Computed values

LiSrAsO$_4$ [P6$_1$, no. 169] by DFT-r2SCAN -> cell volume per atom 13.6 Å³ per atom
Bi$_2$WO$_6$ [Aea2, no. 41] by r2SCAN+U -> cell volume per atom 13.9 Å³ per atom [lab value: Bi2WO6 (Pca21): volume = 13.55 Å³/atom (diffraction)]
CaLuMn$_4$Si$_4$ [P4/mmm, no. 123] by DFT-r2SCAN -> cell volume per atom 16.7 Å³ per atom
Sc2CdN [P63/mmc] by DFT-r2SCAN -> cell volume per atom 17.0 Å³ per atom
Ti$_3$SnO$_8$ [Cmmm, no. 65] by r2SCAN+U+rVV10 -> cell volume per atom 10.8 Å³ per atom
MnIr$_3$ [Pm$\bar{3}$m, no. 221] by DFT-r2SCAN -> cell volume per atom 13.9 Å³ per atom
Ba$_2$CdAs$_2$ [Cmc2$_1$, no. 36] by HSE06+D3 -> cell volume per atom 30.8 Å³ per atom [lab value: volume = 32.18 Å³/atom (150 K, diffraction)]
Ti$_3$MoAl$_2$ [P$\bar{3}$m1, no. 164] by DFT-r2SCAN -> cell volume per atom 15.9 Å³ per atom